With optB88-vdW, we obtain for HfZrGe2O8 in I-4 a mean atomic volume of 10.7 A^3/atom. With DFT-PBE, we obtain for SnGeSi4O12 in C2, No. 5 (under 2 GPa pressure) a mean atomic volume of 13.2 A^3/atom. Experimentally, In (I4/mmm) has a volume of 26.14 Å³/atom (diffraction). Calculations on bcc In with DFT-PBEsol yield a mean atomic volume of 25.8 A^3/atom. Calculations on GeSSe in P3m1, No. 156 (under uniaxial strain of +0.5% in the [1-100] direction) with PBE+D3 yield a mean atomic volume of 21.7 A^3/atom. With DFT-PBEsol, we obtain for Cd3BiAs in Cmme, No. 67 a mean atomic volume of 27.4 A^3/atom. Experimentally, Zr3GeO8 (I-42m) has a volume of 10.91 Å³/atom (diffraction). With vdW-DF2, we obtain for Zr3GeO8 in C2/m a mean atomic volume of 12.9 A^3/atom. With MACE-MPA-0 (machine-learned potential), we obtain for CuGaOTe in P3m1, No. 156 a mean atomic volume of 19.3 A^3/atom. Calculations on LiAuTaCl6 in R3, No. 146 (under uniaxial strain of -2% in the [1-100] direction) with rev-vdW-DF2 yield a mean atomic volume of 22.9 A^3/atom.